Simulation summary

Calculations on Al2 Fe1 Mn2 Ti2 V1 [P-4m2, no. 115] with PET-OMat-S (machine-learned potential) yield an E_f of -0.27 eV per atom.
With PET-OMat-S (machine-learned potential), we obtain for Ni2 Sb1 Sn1 [Amm2, no. 38] an E_f of -0.15 eV per atom.
With r2SCAN meta-GGA, we obtain for Ca1 In4 Pd2 Si2 Sr1 [C2, no. 5] an E_f of -0.50 eV per atom.
Calculations on Pb3 S2 Sn3 Te4 [P4mm, no. 99] with MACE-MPA-0 (machine-learned potential) yield an E_f of -0.37 eV per atom.
With r2SCAN meta-GGA, we obtain for Ge1 Li1 Rh1 Zr1 [F-43m, no. 216] an E_f of -0.82 eV per atom.
With PET-MAD-S 1.6 (machine-learned potential), we obtain for Ca1 S3 Sn1 [Cmcm, no. 63] an E_f of -1.24 eV per atom.
With DFT (PBEsol), we obtain for α-Ga2O3 [R-3c] an E_f of -1.96 eV per atom. Measurements on Ga2O3 (C2/m) find a formation enthalpy of -1089 kJ/mol (298 K, Kubaschewski thermochemical tables).
With DFT (PBEsol), we obtain for Al1 Ga2 In1 P4 [I-4, no. 82] an E_f of -0.39 eV per atom.
Calculations on LiIrF6 [R-3m] with SevenNet-0 (machine-learned potential) yield an E_f of -1.73 eV per atom.
With SevenNet-0 (machine-learned potential), we obtain for Co1 Cu3 Mg4 [P4/mmm, no. 123] an E_f of -0.04 eV per atom.
Calculations on Cr1 Pd4 Ti1 [C2/m, no. 12] with MACE-MPA-0 (machine-learned potential) (remark: not the ground state) yield an E_f of -0.35 eV per atom.
Calculations on Ta3MoN2 [P3m1] with optB88-vdW (remark: doubtful: it includes the strain energy of another functional's geometry) yield an E_f of -0.73 eV per atom.
With r²SCAN+D3(BJ), we obtain for Ag1 Ca1 Cl1 Te1 [R-3m, no. 166] an E_f of -1.53 eV per atom.
Calculations on Al1 Na1 S4 Si1 [I-4, no. 82] with DFT (PBEsol) yield an E_f of -0.98 eV per atom.
With r2SCAN meta-GGA, we obtain for Au2 Br1 Cl3 Cs3 I1 [I-4m2, no. 119] an E_f of -1.30 eV per atom.
With PET-MAD-S 1.6 (machine-learned potential), we obtain for Hg2 Mg3 Se5 [I-4m2, no. 119] an E_f of -0.98 eV per atom.